Computed values

NiFe₂Mo (No. 119)
functional: DFT-r2SCAN
K0: 201 GPa

Ga₃Sr₄Si (No. 25)
functional: DFT-r2SCAN
K0: 35 GPa

YPO4 (P21/c)
functional: DFT-r2SCAN
K0: 136 GPa
measured: YPO4 (zircon, I41/amd): bulk modulus = 132 GPa (ultrasound)

LaNi4Sn2 (I4/mcm)
functional: DFT-r2SCAN
K0: 127 GPa

Ga₃PdNb₂ (No. 194)
functional: DFT-r2SCAN
K0: 175 GPa

La2YNi9 (R-3m)
functional: DFT-r2SCAN
K0: 129 GPa

SnZnF₆ (No. 225)
functional: DFT-r2SCAN
K0: 92 GPa

Ag₅PtY₆ (No. 65)
functional: DFT-r2SCAN
K0: 79 GPa